Computed values

According to revPBE, PrAlO3 (space group R-3c) has a unit cell dimension a of 5.436 Å and a lattice parameter c of 13.167 Å. Experiment gives it a = 5.334, c = 12.97 Å (rhombohedral, hexagonal cell).

According to OFR2, rock-salt TmAs (space group Fm-3m) has a heat of formation of -1.7 eV per atom. Experimentally, TmAs (Fm-3m) has a formation enthalpy of -72.8 kcal/mol (NaCl structure).

According to AM05, MgB4 (space group Pnma) has a V/N of 9 Å3/atom. As measured, it has a volume of 9.04 Å³/atom (diffraction).

According to rev-vdW-DF2, C15 Ir$_2$Y has a unit cell dimension a of 7.542 Å. As measured, it has a = 7.526 Å (MgCu2 type (C15)).

At the RPA level, Heusler SnMnPd$_2$ (on the r2SCAN structure) shows a cohesive energy of 3.83 eV per atom.

At the r2SCAN level, rock-salt TaC (space group Fm-3m) shows an isotropic modulus of rigidity of 232 GPa, a Young's modulus (isotropic average) of 567 GPa, an isotropic Poisson's ratio of 0.223, an elastic stiffness constant C$_{11}$ of 753 GPa, an elastic stiffness constant C$_{12}$ of 135 GPa and an elastic stiffness constant C$_{13}$ of 135 GPa. In the lab, TaC (Fm-3m) shows a shear modulus of 216 GPa (room-temperature experiment of Brown et al. 1966), a Young's modulus of 560 GPa, a Poisson's ratio of 0.24 (298 K), a C11 of 550 GPa (B1, single crystal, neutron data) and a C12 of 150 GPa (B1, single crystal, neutron data).

According to r2SCAN, zirconium trisulphide (space group P2$_1$/m, monoclinic) (remark: the highest polar mode's) has a TO phonon wavenumber at the Brillouin zone centre of 538 cm⁻¹.

At the MS2 level, SmScO3 (space group Pnma) shows a V/N of 13 Å3/atom. Experiment gives it a volume of 12.70 Å³/atom (diffraction).

According to G0W0@r²SCAN, chromium(III) oxide chloride (space group Pmmn, orthorhombic) (on the r2SCAN+U+rVV10 structure) has a calculated minimum direct band gap of 3.25 eV. In experiments on it, the band gap is 2.8 eV.

According to AM05, wulfenite (lead molybdenum oxide) has a unit cell dimension a of 5.452 Å and a lattice parameter c of 12.100 Å. In experiments on PbMoO4 (I41/a), a = 5.435, c = 12.11 Å (wulfenite).

At the PBE level, layered perovskite lanthanum dititanate (space group P2$_1$, monoclinic) (remark: of the electrons alone, at long wavelengths) shows an optical refractive index of 2.35 and a birefringence Δn of 0.136.

According to B3LYP, rock-salt ytterbium monoarsenide has a unit cell dimension a of 5.961 Å. Experiment gives it a = 5.698 Å (NaCl type).

According to vdW-DF3-opt2, calcium metavanadate (space group C2/m, monoclinic) has a V/N of 14 Å3/atom.

According to r²SCAN+rVV10, europium oxysulfate (space group C2/c, monoclinic) has a longitudinal wave velocity v$_l$ of 5.44 km s⁻¹, a v$_T$ of 2.79 km s⁻¹ and a Debye temperature (Θ$_D$) of 401 K. As measured, it has a Debye temperature of 360 K (powder, calorimetric, common value for Y, La, Eu compounds, ±50 K).

According to HSE06+D3, tetragonal sodium tetrathioantimonate (remark: the highest of several in any direction) has a zone-centre longitudinal optic mode frequency of 422 cm⁻¹.

At the revTPSS level, terbium(III) nitride (space group Fm$\bar{3}$m, cubic) shows an isotropic modulus of rigidity of 126 GPa, a Young's modulus (isotropic average) of 301 GPa, an isotropic Poisson's ratio of 0.197, an elastic stiffness constant C$_{11}$ of 350 GPa, an elastic stiffness constant C$_{12}$ of 73.4 GPa and an elastic stiffness constant C$_{13}$ of 73.4 GPa.

At the revPBE+D3 level, M-type hexaferrite BaM (remark: D3 may have made this false) shows a Fe spin magnetic moment m$_s$ of 3.58 Bohr magnetons and an O spin magnetic moment m$_s$ of 0.40 Bohr magnetons. When BaFe12O19 (P63/mmc) is measured, the ordered moment is 4.27 μB (single crystal, for Fe, 4 K, single-crystal neutron diffraction).

At the r²SCANh level, caesium hexafluorohafnate (space group P$\bar{3}$m1, trigonal) shows a calculated energy gap of 9.3 eV.

At the MS2 level, chalcopyrite FeAgSe$_2$ (remark: in its own antiferromagnetic order) shows a magnetic moment of 0.0 Bohr magnetons per atom.

At the HSE06 level, K2Hg(CN)4 (space group Fd-3m) shows a calculated minimum direct band gap of 7.57 eV.

At the SCAN level, Cu2Sb-type dimanganese antimonide shows a Mn spin magnetic moment m$_s$ of 4.15 Bohr magnetons. Experiment gives it an ordered moment of 2.13 μB (Cu2Sb type, for Mn, Mn I site).

According to optB88-vdW, tetragonal pentamolybdenum trisilicide has a heat of formation of -0.3 eV per atom. Experimentally, it has a formation enthalpy of -74 kcal/mol (298 K).

According to vdW-DF2, Co$_3$YB$_2$ (space group P6/mmm, hexagonal) has a magnetic moment of 0.0 Bohr magnetons per atom.

According to BLYP, alpha-AlCe$_3$ has a V/N of 28 Å3/atom. Experimentally, it has a volume of 29.27 Å³/atom (diffraction).

According to HSE06, MnWO4 (space group P2/c) (on the r2SCAN+U structure) (remark: on the structure from r²SCAN+U, of the electrons alone, at long wavelengths) has an optical refractive index of 2.17 and a birefringence Δn of 0.144. In the lab, it shows a refractive index of 2.22 (huebnerite, at 589 nm) and a size of the birefringence of 0.13 (hübnerite, single crystal, at 589 nm).

At the r2SCAN level, cesium hexaiodotellurate(IV) (space group Fm$\bar{3}$m, cubic) shows a calculated energy gap of 1.6 eV. When it is measured, the optical gap is 1.59 eV (UV-vis reflectance).

According to MS2, TaPbSe$_2$ (space group P$\bar{6}$m2, hexagonal) has a heat of formation of -0.7 eV per atom.

According to optB86b-vdW, zinc-blende ZnSe (space group F-43m) (remark: without LO-TO splitting) has an ω$_{max}$(Γ) of 202 cm⁻¹. Measurements on ZnSe (F-43m) find a highest zone-centre phonon of 205 cm⁻¹ (zinc blende, powder, 300 K, Raman scattering).

According to HSE06+D3, LuSi (space group Cmcm) has a heat of formation of -0.9 eV per atom.

According to rev-vdW-DF2, wüstite (iron monoxide) (remark: in its own antiferromagnetic order) has a magnetic moment of 0.0 Bohr magnetons per atom.

According to optB86b-vdW, neodymium scandium oxide (space group Pnma, orthorhombic) has a bulk modulus B$_0$ of 169 GPa.

At the revPBE+D3 level, magnesite (magnesium carbonate) shows a bulk modulus B$_0$ of 103 GPa. As measured, MgCO3 (R-3c) has a bulk modulus of 117 GPa (magnesite, single crystal, high-pressure single-crystal XRD).